First-principles data

GFN1-xTB (tight binding) predicts that monoclinic GaAl₃As₃Sb [Cm] has a volume of 23.2 Å³ per atom. r²SCAN gives orthorhombic Ti₃NbSi₂Ge₂ [Pmmm] (under 16 GPa) a volume of 14.1 Å³ per atom. MACE-MPA-0 (machine-learned potential) gives hexagonal ordered Sn₀.₅Si₀.₅O₂ [P6₃] a volume of 19.8 Å³ per atom. PET-MAD-S 1.6 (machine-learned potential) gives Ti3P2S3 [P-62m] (-1% biaxial strain in the (0001) plane) a volume of 16.8 Å³ per atom. GGA-PBE predicts that La2AgZnSb4 [P-4m2] (-2% biaxial strain in the (001) plane) has a volume of 26.2 Å³ per atom. GGA-PBE predicts that tetragonal TaWCo₆ [P4/mmm] has a volume of 11.9 Å³ per atom. LDA gives cubic Ge [Ia3̄] a volume of 20.8 Å³ per atom. Experimentally, Ge (Fd-3m) has a volume of 22.64 Å³/atom (298 K, diffraction). r²SCAN gives tetragonal Th₂GaH₄ [I4/mcm] a volume of 13.3 Å³ per atom. r²SCAN gives RbMg2AsSe [I-4m2] a volume of 32.1 Å³ per atom. PBE+D3(BJ) predicts that tetragonal Rb₆BiAs [P4/mmm] (under 6 GPa) has a volume of 31.1 Å³ per atom. GGA-PBE predicts that monoclinic Pb₄SSeTe₂ [C2] has a volume of 32.5 Å³ per atom. GGA-PBEsol predicts that cubic Mo₄InSe₈ [F4̄3m] (+3% uniaxial deformation along [110]) has a volume of 21.0 Å³ per atom. revPBE predicts that trigonal Co₃PdNi₂ [P3m1] has a volume of 12.0 Å³ per atom. GGA-PBEsol predicts that rhombohedral Li₈WO₆ [R3̄] ((0001) in-plane biaxial strain of -3%) has a volume of 8.2 Å³ per atom. PET-OMat-S (machine-learned potential) predicts that rhombohedral ordered PbSe₀.₅Te₀.₅ [R3̄m] has a volume of 32.6 Å³ per atom. GGA-PBEsol predicts that hexagonal Mn₃Fe₃Ge₂ [P6̄m2] has a volume of 11.4 Å³ per atom.